Calculated properties

Task: estimate the PBE0@PBE result for pyrite-type MgF₂ (001) (d_slab = 7.5 Å).
Answer: computed min. direct gap 8.382 eV
Measurements on bulk MgF2 (P42/mnm) find a band gap of 12.2 eV.

Task: estimate the HSE06@PBE result for the (110) surface of Lu2Si2O7 [C2/m] (15.9 Å film).
Answer: computed min. direct gap 5.897 eV
In experiments on bulk Lu2Si2O7 (C2/m), the optical gap is 7.15 eV (10 K, exciton peak in synchrotron VUV luminescence excitation).

Task: estimate the HSE06@PBE result for ZnSiO₃ (100) [C2/m, No. 12] (d_slab = 17.6 Å).
Answer: computed min. direct gap 3.328 eV

Q: What does GGA-PBEsol give for Ga₃Al₂AsSb₄ [Cm, No. 8]?
A: The computed min. direct gap is 0.548 eV.

Q: What does HSE06@PBE give for the (110) surface of HfZrO4 [I41/a] (3.6 Å film)?
A: The computed min. direct gap is 5.651 eV.

Q: What does PBE+D3(BJ) give for a sheet of HfZrS₂Se₂ [Cm, No. 8] (layer count 3)?
A: The computed min. direct gap is 0.507 eV.

Task: estimate the revPBE+D3(BJ) result for Ga₂SeS (100) [Pmn2₁, No. 31] (d_slab = 7.5 Å).
Answer: computed min. direct gap 1.429 eV

Q: What does DFT-LDA give for a sheet of InGaSSe [P3m1] (3 layers)?
A: The computed min. direct gap is 0.852 eV.